DFT results

formula, space group, case, functional, remark, result, measured
tetragonal Pb4CdTeSe4, I4/m, -, r²SCAN, -, cell length a 9.755 Å; c lattice constant 6.160 Å; volumetric mass density 7.845 g/cm3; average nearest-neighbor distance 2.956 Å, -
rhombohedral KRhF6, R-3, pressurized to 5 GPa, r²SCAN, -, cell length a 7.078 Å; c lattice constant 6.857 Å; volumetric mass density 4.287 g/cm3; average nearest-neighbor distance 1.964 Å; distance from rhodium to the closest atom in its first coordination shell 1.861 Å; distance from Rh to its farthest first-shell neighbor 1.861 Å, KRhF6 (R-3) at ambient pressure: a = 7.46 Å (powder XRD)
tetragonal Cd2SnGeAs4, I-42m, -, r²SCAN, -, cell length a 5.905 Å; c lattice constant 12.29 Å; volumetric mass density 5.546 g/cm3; average nearest-neighbor distance 2.530 Å; mean interatomic distance between cadmium and its 4 nearest neighbouring atoms 2.625 Å, -
tetragonal Ta4Nb4NiPd3, I4mm, pressurized to 3 GPa, r²SCAN, -, cell length a 4.610 Å; c lattice constant 18.44 Å; volumetric mass density 12.48 g/cm3; average nearest-neighbor distance 2.710 Å; distance from niobium to the closest atom in its first coordination shell 2.783 Å; distance from Nb to its farthest first-shell neighbor 3.290 Å, -
tetragonal CaLa2SnN, P4/mmm, -, r²SCAN, -, cell length a 5.093 Å; c lattice constant 4.949 Å; volumetric mass density 5.829 g/cm3; average nearest-neighbor distance 2.718 Å, -
tetragonal Nb2Co, I4/mcm, -, r²SCAN, -, cell length a 6.079 Å; c lattice constant 4.999 Å; volumetric mass density 8.802 g/cm3; average nearest-neighbor distance 2.569 Å, -
cubic SrThF6, Fm-3m, -, r²SCAN, -, cell length a 9.311 Å; volumetric mass density 3.568 g/cm3; average nearest-neighbor distance 2.260 Å, -
tetragonal NbMoVCrC2, P4mm, -, r²SCAN, -, cell length a 3.109 Å; c lattice constant 7.134 Å; volumetric mass density 7.603 g/cm3; average nearest-neighbor distance 2.018 Å, -
BaCaMgTe3, Cmcm, +1.5% biaxial strain in the (100) plane, r²SCAN, -, cell length a 4.586 Å; b-axis lattice constant 15.56 Å; c lattice constant 12.02 Å; volumetric mass density 4.526 g/cm3; average nearest-neighbor distance 2.984 Å; distance from barium to the closest atom in its first coordination shell 3.579 Å, -
orthorhombic CaAu2Si2, Fmmm, -, r²SCAN, -, cell length a 6.113 Å; b-axis lattice constant 6.131 Å; c lattice constant 10.06 Å; volumetric mass density 8.635 g/cm3; average nearest-neighbor distance 2.600 Å; mean interatomic distance between calcium and its 16 nearest neighbouring atoms 3.295 Å, -
CsCdTlCl6, P312, -1.5% biaxial strain in the (0001) plane, r²SCAN, -, cell length a 6.703 Å; c lattice constant 7.996 Å; volumetric mass density 3.536 g/cm3; average nearest-neighbor distance 2.708 Å; distance from cesium to the closest atom in its first coordination shell 3.484 Å; distance from Cs to its farthest first-shell neighbor 3.484 Å, -
monoclinic SnFBr, C2/m, pressurized to 4 GPa, rVV10, doubtful, cell length a 5.761 Å; b-axis lattice constant 5.761 Å; average nearest-neighbor distance 2.705 Å; distance from tin to the closest atom in its first coordination shell 2.499 Å; distance from Sn to its farthest first-shell neighbor 2.499 Å; relative volume change -9.323 %, -
hexagonal W2GaC, P6_3/mmc, pressurized to 3 GPa, r²SCAN, -, cell length a 3.041 Å; c lattice constant 13.05 Å; volumetric mass density 14.27 g/cm3; average nearest-neighbor distance 2.267 Å; distance from carbon to the closest atom in its first coordination shell 2.114 Å; distance from C to its farthest first-shell neighbor 2.114 Å, -
YSH, P63/mmc, +2% biaxial strain in the (11-20) plane, HSE06, -, cell length a 3.800 Å; c lattice constant 7.538 Å; volumetric mass density 4.360 g/cm3; average nearest-neighbor distance 2.399 Å; distance from yttrium to the closest atom in its first coordination shell 2.167 Å; distance from Y to its farthest first-shell neighbor 2.202 Å, -
tetragonal V2Ru3, I4/mmm, -, r²SCAN, -, cell length a 2.983 Å; c lattice constant 15.26 Å; volumetric mass density 9.913 g/cm3; average nearest-neighbor distance 2.498 Å, -
rhombohedral ZnGa4P4S, R3m, "(11-20) biaxial strain, ε = +1%", r²SCAN, -, cell length a 3.872 Å; c lattice constant 47.66 Å; volumetric mass density 4.059 g/cm3; average nearest-neighbor distance 2.347 Å; distance from sulfur to the closest atom in its first coordination shell 2.330 Å; distance from S to its farthest first-shell neighbor 2.409 Å, -